We ran HSE06+D3(BJ) on ZrTa3Si2Ge2Te4 (space group Fmm2) and found that its N(E) within ~0.4 eV of EF is 0.324 states/eV per atom and its enthalpy of mixing ΔH_mix from the I4mm end members ZrTa3Si4Te4 and ZrTa3Ge4Te4 is 4.528 meV per atom.
When AlNaAsH (space group #186) (+2% axial strain along [11-20] at fixed cross-section) is calculated with DFT (PBEsol), the strain energy per atom is 2.194 meV per atom and the σ (uniaxial, tension positive) is 1.875 GPa.
When In2ZrTi (space group P4mm) is calculated with DFT (r2SCAN), the resistivity–mean free path product in the basal plane is 12.01 10⁻¹⁶ Ω m² and the ρ0 × λ (∥ c) is 19.12 10⁻¹⁶ Ω m².
We ran DFT (r2SCAN) on hawleyite (CdS) and found that its V/N is 25.4 A^3/atom. Measurements on CdS (F-43m) find a volume of 24.81 Å³/atom (diffraction).
We ran rVV10 on Ca2AsPS6 (space group R3) (+1% biaxial strain in the (0001) plane) (remark: without LO-TO splitting) and found that its top zone-centre optical mode is 527 cm^-1.
We ran PET-OMAD-S+D3(BJ) (machine-learned potential) on CsCdSb (space group P63/mmc) and found that its C44 is 13.29 GPa, its Hill-averaged Poisson ratio is 0.230, its polycrystalline longitudinal sound velocity is 2.977 km/s, its transverse sound velocity vt of the polycrystalline aggregate is 1.763 km/s and its elastic-constant Debye temperature TD is 174.9 K.
When CoZn3 (space group I4/mmm) (on the lattice of CoPt3) is calculated with DFT (PBEsol), the N(E) within ~0.2 eV of EF is 0.788 states/eV per atom, the mean Fermi speed is 3.194 10⁵ m/s, the spin polarization near EF is -45.87 % and the maximum site-projected spin moment is 0.869 μB.
We ran DFT (r2SCAN) on PtV (space group #123) and found that its E_f is -0.62 eV/atom.
When VRbOBr2Cl2 (space group #5) is calculated with DFT (PBEsol) (remark: doubtful), the mean electronic dielectric constant ε∞ is 4.097 and the direction-averaged n(0) is 2.024.
When Hg4CdMgTe6 (space group #156) (biaxial ε∥ = +0.5%, (0001) plane) is calculated with MN15, the theoretical energy band gap is 1.20 eV.
When AgLiSO4 (space group #82) is calculated with TASK (remark: doubtful), the hole effective mass (harmonic mean over directions) is 7.101 m₀.
We ran DFT (r2SCAN) on Zn3Ni2Rh (space group #123) and found that its ρ0 × λ (∥ c) is 20.98 10⁻¹⁶ Ω m².
When Zn2ZrMg (space group #123) is calculated with sX-LDA, the N(E) within ~0.2 eV of EF is 0.427 states/eV per atom and the mean Fermi speed is 6.624 10⁵ m/s.
We ran hybrid DFT (HSE06) on GaInZn (space group #129) and found that its V/N is 20.2 A^3/atom.
When As4TeSe3Cl4 (space group #1) is calculated with rVV10, the theoretical density is 4.260 g/cm³, the mean nearest-neighbour (NN) spacing is 2.687 Å, the unit-cell parameter a is 6.640 Å, the cell parameter along the b axis is 7.646 Å, the unit cell dimension c is 7.652 Å and the mean bond length at the Se site for 3-fold coordination is 2.613 Å.
We ran DFT (PBEsol) on antiperovskite Ca3NBi and found that its unit-cell parameter a is 4.843 Å, its theoretical density is 5.017 g/cm³, its mean nearest-neighbour (NN) spacing is 2.622 Å, its shortest N–X distance (X in the first shell) is 2.422 Å and its d_max from N to its first coordination shell is 2.422 Å. When it is measured, a = 4.888 Å (powder X-ray diffraction).
We ran PET-OMAD-S (machine-learned potential) on Cd5STeSe3 (space group P1) and found that its arithmetic mean of the Voigt and Reuss shear moduli is 14.60 GPa, its VRH Young's modulus is 39.93 GPa, its highest Γ-point phonon frequency of the simulation cell is 261.6 cm^-1, its enthalpy of mixing ΔH_mix from the I-4 end members Cd5STe4 and Cd5SSe4 is 4.452 meV per atom, its Hill-averaged Poisson ratio is 0.367 and its polycrystalline longitudinal sound velocity is 3.529 km/s.
We ran TM on rock-salt ZrN (biaxial ε∥ = +3%, (111) plane) and found that its V/N is 12.4 A^3/atom. Measurements on unstrained ZrN (Fm-3m) find a volume of 11.99 Å³/atom (diffraction).
We ran N12 on MgCN2 (space group #166) and found that its total energy with respect to the P63/mmc structure is -0.62 meV per atom.
When Bi2Te3-type In2Te3 (uniaxial [11-20] strain of +4.5%) is calculated with r2SCAN+D3(BJ), the unit cell dimension c is 28.88 Å, the theoretical density is 6.506 g/cm³, the mean nearest-neighbour (NN) spacing is 2.909 Å, the shortest Te–X distance (X in the first shell) is 2.866 Å, the d_max from Te to its first coordination shell is 3.206 Å and the average strain perpendicular to the loading direction is -1.610 %. In the lab, In2Te3 (tetradymite type, R-3m) shows a = 4.27, c = 29.65 Å (high-pressure phase). In the lab, unstrained In2Te3 (α, F-43m) shows a density of 5.79 g/cm³ (300 K).
We ran r2SCAN+rVV10 on InGeSbSe4 (space group #160) and found that its theoretical density is 5.849 g/cm³, its mean nearest-neighbour (NN) spacing is 2.715 Å, its unit-cell parameter a is 3.971 Å, its unit cell dimension c is 38.98 Å and its mean bond length between the In site and its 6 nearest neighbours is 2.775 Å.
We ran DFT (r2SCAN) on α-B (at 10 GPa) and found that its V/N is 6.9 A^3/atom. In the lab, B (R-3m) at ambient pressure shows a volume of 7.32 Å³/atom (diffraction).
We ran DFT (LDA) on Cs2Sn2PSb (space group P3m1) and found that its hole effective mass (harmonic mean over directions) is 0.295 m₀.
When In2AsSb (space group #122) is calculated with rSCAN (remark: doubtful: it includes the strain energy of another functional's geometry), the E_f is -0.30 eV/atom.
We ran PET-OMAD-S (machine-learned potential) on AlGaIn2P4 (space group #6) (uniaxial [010] strain of -3%) (remark: without LO-TO splitting) and found that its top zone-centre optical mode is 415 cm^-1.
When TiBaN2 (space group #122) is calculated with hybrid DFT (HSE06), the theoretical energy band gap is 2.75 eV.
We ran TPSS on AlPN2 (space group P-4m2) and found that its V/N is 10.8 A^3/atom.
We ran DFT (PBEsol) on Ba2LuO3Br (space group P4/nmm) and found that its V/N is 20.1 A^3/atom.
We ran rVV10 on VN2S6 (space group #146) ((0001) biaxial strain, ε∥ = +2.25%, ε⊥ = 0) and found that its N(E) within ~0.2 eV of EF is 0.417 states/eV per atom, its strain energy per atom is 7.480 meV per atom and its mean in-plane stress (negative in compression) is 2.913 GPa.
When ramsdellite-type TiO2 ((100) biaxial strain, ε∥ = +2.4%, ε⊥ = 0) is calculated with r2SCAN+D3(BJ), the theoretical energy band gap is 2.84 eV. In the lab, unstrained TiO2 (anatase, I41/amd) shows a band gap of 3.2 eV.
When ZrHfN2O (space group #107) is calculated with MACE-MPA-0 (machine-learned potential), the arithmetic mean of the Voigt and Reuss shear moduli is 30.47 GPa, the VRH Young's modulus is 84.69 GPa, the C11 is 147.7 GPa, the C12 is 125.5 GPa, the C13 is 101.2 GPa and the C33 is 202.5 GPa.
We ran hybrid DFT (HSE06) on NbRb3SeTe3 (space group #160) (biaxial ε∥ = +2.4%, (0001) plane) and found that its theoretical energy band gap is 1.97 eV.